Calculated properties

Calculations on GaSiCN in P3m1, no. 156 with HSE06+BSE yield a n(589 nm) with excitonic effects of 2.594.
Calculations on GaGeIO6 in P312 with G0W0+BSE yield a n(589 nm) with excitonic effects of 2.427.
With HSE06+BSE, we obtain for Sc3InAl2N6 in P-3m1 a n(589 nm) with excitonic effects of 2.830.
In the lab, unstrained Sr2SiO4 (P21/c) shows a refractive index of 1.756 (at 589 nm, greatest principal value, immersion). With HSE06+BSE, we obtain for strontium orthosilicate (Sr<sub>2</sub>SiO<sub>4</sub>) in I4/mmm, no. 139 (on the lattice of Ca2SiO4) a n(589 nm) with excitonic effects of 2.000.
Calculations on NaAg<sub>2</sub>GaCl<sub>6</sub> in R3, no. 146 with G0W0+BSE yield a n(589 nm) with excitonic effects of 1.928.
Calculations on AlBN2 in P3m1 with HSE06+BSE yield a n(589 nm) with excitonic effects of 2.323.
In the lab, unstrained SrAl4O7 (C2/c) shows a refractive index of 1.623 (at 589 nm, middle principal value). Calculations on strontium dialuminate (SrAl<sub>4</sub>O<sub>7</sub>) in C2/c, no. 15 (-1% biaxial strain in the (001) plane) with HSE06+BSE yield a n(589 nm) with excitonic effects of 1.718.
Calculations on Mg<sub>2</sub>CdO<sub>3</sub> in P4/nmm, no. 129 with HSE06+BSE yield a n(589 nm) with excitonic effects of 2.062.